Computed values

Formula	Space group	Theory	Cell volume per atom [Å³/atom]	measured
ScZrBi	#139	r2SCAN	23.8	-
Si7P3H13	#146	r2SCAN	23.2	-
Cs2NiO3	P-1	r²SCAN+U	21.9	-
BaCa2BN3	#123	r2SCAN	17.6	-
CoV4Te4	#87	PBEsol	18.9	-
NaLiCl2	#115	r²SCAN0	24.4	-
Cs2NaLaAs2	#72	r2SCAN	38.6	-
CsSrF3	Pm-3m	r2SCAN	21.6	-
sodium ferrate(V)	#12	r²SCAN+U	10.8	-
HfS2	P63mc	r²SCAN+rVV10	22.6	-
Rb2CaMgF6	#225	PBE	16.0	-
Ti2Sn	#194	r2SCAN	18.2	volume 17.81 Å³/atom (diffraction)
Nb4Fe7Ge6	#229	PBEsol	13.1	-
NaEuTi2O6	#26	r2SCAN	11.2	-
Na2GeP2S6	#149	r²SCAN+rVV10	22.3	-
ZnScInS4	#74	r2SCAN	21.1	-